DFT results

r²SCAN+U predicts that FeO (P2/m) has a net spin moment of 0.00 μB per atom.
r²SCAN+U gives MnCrF6 (#10) a maximum local moment m_max of 3.33 μ_B, a saturation magnetisation μ_0M_s of 0.76 T and an energy gain of the FM state over the most stable alternative spin configuration of 3 meV per magnetic atom.
DFT (PBE) predicts that Cu2TiTe2 (#164) has a volume per atom of 21.2 Å^3/atom.
r2SCAN meta-GGA predicts that Li3MgNi4O8 (#12) has a theoretical density of 4.94 g/cm^3, a formation energy with respect to competing phases of 19 meV atom⁻¹, an E_coh per atom of 4.66 eV per atom and a density of states at the Fermi energy of 0.06 per eV per atom.
HSE06 hybrid DFT predicts that CuMn2InTe4 (#121) has a calculated energy band gap of 1.85 eV.
DFT (PBEsol) predicts that NaBO2 (#14) has a volume per atom of 11.2 Å^3/atom. As measured, NaBO2 (R-3c) has a volume of 11.08 Å³/atom (diffraction).
r2SCAN meta-GGA predicts that Ta4As3Te (#187) has a formation energy of -0.43 eV per atom.
r²SCAN+U fit to orders gives FeRhO3 (#194) (transition: Néel) a Curie–Weiss temperature Θ_CW from exchange parameters fitted to magnetic orderings of -1499 K.